Compound, Symmetry, System, expt., Functional, Volume per atom [A^3/atom]
Ag5NiSn2, Pm, +0.5% biaxial strain in the (100) plane, -, SevenNet-0 (machine-learned potential), 18.4
WZrS3Se, P3m1, -1.2% biaxial strain in the (0001) plane, -, r2SCAN+D3(BJ), 20.3
GaAlN2, P3m1, +1% biaxial strain in the (10-10) plane, -, LDA, 10.8
Sb2RuFeO6, C2/m, 20 GPa, -, PET-OMat-S (machine-learned potential), 11.1
SnZr2CGe2, I-4m2, -, -, PBEsol, 23.2
cubic Laves phase NaAu2, -, 2.5 GPa, NaAu2 (Fd-3m) at ambient pressure: volume = 20.16 Å³/atom (diffraction), rSCAN, 19.9
CaCu2PbSe4, I-4, -, -, PBEsol, 26.2
Na5InS4, P21/m, "(010) biaxial strain, ε = +1.5%", -, PET-MAD-S 1.6 (machine-learned potential), 23.6